DFT results

We ran r²SCAN on hexagonal Cr1 Ge3 La1 (P63/mmc) and found that its N(E) within ~0.2 eV of EF is 0.417 states/eV per atom, its spin polarisation of the electronic states near the Fermi level is -4.76 % and its max. atomic spin moment ms is 2.090 μB. In experiments on Cr1 Ge3 La1 (P63/mmc), the ordered moment is 1.22 μB (for Cr, by neutron diffraction).
When orthorhombic Au1 Mg1 Ni1 Y2 (Cmmm) is calculated with LDA, the N(E) within ~0.2 eV of EF is 0.740 states/eV per atom.
We ran r²SCAN on trigonal Co3 Mn2 Pd1 (P3m1) (applied [0001]–[11-20] shear of +4.5%) and found that its N(E) within ~0.2 eV of EF is 0.885 states/eV per atom, its spin polarisation of the electronic states near the Fermi level is -24.21 % and its max. atomic spin moment ms is 2.294 μB.
When In2Cd (I4/mmm) (on the lattice of Hg2Cd) is calculated with GGA-PBEsol, the N(E) within ~0.2 eV of EF is 0.442 states/eV per atom.
We ran GGA-PBEsol on orthorhombic Co1 Fe2 Ni1 (Pmmm) and found that its N(E) within ~0.2 eV of EF is 1.067 states/eV per atom, its average electron speed at the Fermi level is 2.872 10⁵ m/s, its spin polarisation of the electronic states near the Fermi level is -41.04 % and its max. atomic spin moment ms is 2.487 μB.
When hexagonal In1 Pt1 Y1 (P-62m) is calculated with LAK, the N(E) within ~0.2 eV of EF is 0.637 states/eV per atom.
We ran WC on rhombohedral H4 Hf1 Sc1 (R-3m) and found that its N(E) within ~0.2 eV of EF is 0.216 states/eV per atom.
We ran GGA-PBEsol on Hf2NbN3 (P-3m1) (on the lattice of Hf2ZrN3) and found that its N(E) within ~0.2 eV of EF is 0.340 states/eV per atom.
We ran LAK on tetragonal Cr1 Na2 O6 Ti1 (P4/mmm) and found that its N(E) within ~0.2 eV of EF is 0.236 states/eV per atom.
We ran LAK on rock-salt HfN (Fm-3m) and found that its N(E) within ~0.2 eV of EF is 0.301 states/eV per atom, its average electron speed at the Fermi level is 10.95 10⁵ m/s, its G_VRH is 162.3 GPa, its Young's modulus (Voigt–Reuss–Hill average) is 407.4 GPa, its second-order elastic constant C11 is 593.2 GPa and its second-order elastic constant C12 is 118.5 GPa. Experimentally, it has a shear modulus of 202 GPa (cubic), a Young's modulus of 498 GPa (rock salt, orientation average from single-crystal elastic constants), a C11 of 679 GPa (rock salt) and a C12 of 119 GPa (rock salt).
We ran SCAN on body-centered cubic V and found that its N(E) within ~0.2 eV of EF is 1.692 states/eV per atom and its average electron speed at the Fermi level is 4.097 10⁵ m/s.
We ran GGA-PBEsol on an ultrathin sheet of Nb1 S2 Se2 W1 (strained +4.5% along both in-plane axes) and found that its N(E) within ~0.2 eV of EF is 0.441 states/eV per atom, its energy difference ΔE with respect to the unstrained lattice is 53.94 meV atom⁻¹ and its average in-plane stress (tensile positive) is 5.715 N/m.
When PdMoTe4 (P2/m) is calculated with r²SCAN+rVV10, the N(E) within ~0.2 eV of EF is 0.692 states/eV per atom.
We ran GGA-PBEsol on cubic Ag1 Au1 Ta6 (Pm-3) and found that its N(E) within ~0.2 eV of EF is 1.386 states/eV per atom.
When epsilon-Ag3Sn (Pmmn) (uniaxially strained by +2.25% along [100], zero transverse strain) is calculated with revPBE+D3(BJ), the N(E) within ~0.2 eV of EF is 0.283 states/eV per atom.
We ran GGA-PBE on cubic Ag1 Ti3 (Pm-3m) (ε_biax = -2% in the (001) plane) and found that its N(E) within ~0.2 eV of EF is 1.695 states/eV per atom, its average electron speed at the Fermi level is 1.645 10⁵ m/s, its max. atomic spin moment ms is 0.227 μB, its energy difference ΔE with respect to the unstrained lattice is 5.464 meV atom⁻¹ and its mean in-plane stress σ∥ (positive = tensile) is -2.514 GPa.
We ran WC on hexagonal Hg2 La1 (P6/mmm) and found that its N(E) within ~0.2 eV of EF is 0.697 states/eV per atom and its average electron speed at the Fermi level is 5.456 10⁵ m/s.
When TaCrAlC (P-3m1) (at 20 GPa) is calculated with GGA-PBEsol, the N(E) within ~0.2 eV of EF is 0.375 states/eV per atom.
We ran PBE+SOC on tetragonal Ga1 In1 N2 (P4/mmm) (using the GaScN2 cell parameters) (remark: doubtful) and found that its N(E) within ~0.2 eV of EF is 0.090 states/eV per atom.
We ran r²SCAN on A15 Nb3Al (ε_biax = -1% in the (110) plane) and found that its N(E) within ~0.2 eV of EF is 1.293 states/eV per atom and its mean in-plane stress σ∥ (positive = tensile) is -1.486 GPa.
We ran GGA-PBEsol on TaNbCN (R3m) (+6.75% shear strain between [1-100] and [0001]) and found that its N(E) within ~0.2 eV of EF is 0.301 states/eV per atom and its average electron speed at the Fermi level is 7.473 10⁵ m/s.
We ran LDA+SOC on tetragonal In2 P1 Sb1 (P4mm) (remark: doubtful) and found that its N(E) within ~0.2 eV of EF is 0.216 states/eV per atom.
We ran GGA-PBE on orthorhombic Ag1 W6 (Fmmm) and found that its N(E) within ~0.2 eV of EF is 0.531 states/eV per atom.
We ran GGA-PBEsol on L12 Fe3Pd (Pm-3m) and found that its N(E) within ~0.2 eV of EF is 1.133 states/eV per atom, its average electron speed at the Fermi level is 2.805 10⁵ m/s, its spin polarisation of the electronic states near the Fermi level is -74.03 % and its max. atomic spin moment ms is 2.763 μB.
When rhombohedral Ga5 Mg1 P4 (R3m) is calculated with RPBE, the N(E) within ~0.2 eV of EF is 0.287 states/eV per atom.
We ran LDA on NiAs-type CrAs and found that its N(E) within ~0.2 eV of EF is 0.731 states/eV per atom, its average electron speed at the Fermi level is 3.075 10⁵ m/s, its spin polarisation of the electronic states near the Fermi level is 18.11 % and its max. atomic spin moment ms is 2.012 μB. In experiments on CrAs (orthorhombic MnP-type, Pnma), the ordered moment is 1.7 μB (powder, for Cr, neutron diffraction).
We ran r²SCAN on CeNiSi2 (Cmcm) (-2% biaxial strain in the (001) plane) and found that its N(E) within ~0.2 eV of EF is 0.842 states/eV per atom.
When orthorhombic B4 Mo1 Ta1 (Pmmm) is calculated with r²SCAN, the N(E) within ~0.2 eV of EF is 0.368 states/eV per atom.
We ran GGA-PBE on tetragonal In2 Pt1 (I4/mcm) (using the PtTl2 cell parameters) (remark: doubtful) and found that its N(E) within ~0.2 eV of EF is 0.362 states/eV per atom.
We ran GGA-PBE on tetragonal Ca1 Mn1 Si1 (P4/nmm) (uniaxial strain ε = +0.75% along [001]) and found that its N(E) within ~0.2 eV of EF is 0.718 states/eV per atom, its spin polarisation of the electronic states near the Fermi level is -13.53 % and its max. atomic spin moment ms is 2.059 μB. As measured, unstrained Ca1 Mn1 Si1 (P4/nmm) has an ordered moment of 3.27 μB (powder, for Mn, neutron diffraction).
When orthorhombic Ge1 Pb2 Sn1 (Pmm2) is calculated with rSCAN, the N(E) within ~0.2 eV of EF is 0.227 states/eV per atom.
When TiTa3NbC5 (R3m) (-3% uniaxial strain along [0001], other dimensions held) is calculated with GGA-PBEsol, the N(E) within ~0.2 eV of EF is 0.279 states/eV per atom, the energy difference ΔE with respect to the unstrained lattice is 17.95 meV atom⁻¹ and the applied uniaxial stress (σ > 0 for tension) is -17.99 GPa.